{"formula": "tetragonal intermetallic Cu3Co3Ni4", "sg": "No. 99", "xc": "DFT-PBE", "cell volume per atom [A^3/atom]": 11.2}
{"formula": "rhombohedral ordered Ge1.5Si1.5N4", "sg": "No. 166", "xc": "revPBE", "calculated E_gap [eV]": 2.71}
{"formula": "SiSn", "sg": "R3m", "case": "-3% biaxial strain in the (0001) plane", "xc": "DFT-PBE", "cell volume per atom [A^3/atom]": 26.9}
{"formula": "monoclinic intermetallic MoPt5", "sg": "No. 8", "case": "+3% (001) biaxial strain", "xc": "MEAM (force field)", "cell volume per atom [A^3/atom]": 15.3}
{"formula": "monoclinic RbNaH2O2", "sg": "No. 6", "xc": "mBJ", "electron effective mass m* [m₀]": 0.66}
{"formula": "RbNaCuBr4", "sg": "I-4m2", "xc": "DFT (r2SCAN)", "magnetic moment [Bohr magnetons per atom]": 0.14}
{"formula": "cubic PbTiO3", "xc": "GW (G₀W₀@LDA)", "calculated E_gap [eV]": 2.80}
{"formula": "BiSb3Se3Te3", "case": "two-dimensional crystal", "xc": "DFT-PBEsol", "remark": "doubtful", "electron affinity [eV]": 4.39}
{"formula": "GaAl2B3Sb6", "sg": "P3m1", "xc": "LAK", "formation enthalpy [eV/atom]": 0.25}
{"formula": "LaScO3", "sg": "P3m1", "case": "on the lattice of GdScO3", "xc": "DFT-PBE", "mean distance to the closest neighbouring atom [Å]": 2.172, "avg. NN distance at the La site (7 neighbors) [Å]": 2.423}
{"formula": "monoclinic titanium vanadium oxide (TiVO4)", "sg": "No. 14", "xc": "DFT (r2SCAN)", "maximum atom-resolved spin moment [Bohr magnetons]": 1.040}
{"formula": "trigonal InGa2SbAs2", "sg": "No. 156", "xc": "PET-OMat-S (machine-learned potential)", "lowest zone-centre optic mode frequency (negative when imaginary) [cm⁻¹]": 40.09}
{"formula": "MoSi2-type Hf2Cu", "sg": "No. 139", "xc": "DFT-PBE", "calculated E_gap [eV]": 0.00}
{"formula": "HfZr2TiSi4", "sg": "Pmm2", "xc": "LAK", "mean density of states in a window of roughly ±0.2 eV centred on EF [states/eV per atom]": 0.401}
{"formula": "monoclinic magnesium mercury zinc telluride (Mg2HgZnTe4)", "sg": "No. 8", "xc": "DFT-PBE", "electron effective mass m* [m₀]": 0.10}
{"formula": "Cu", "xc": "SevenNet-0 (machine-learned potential)", "cell volume per atom [A^3/atom]": 11.8, "experiment": "volume 11.81 Å³/atom (diffraction)"}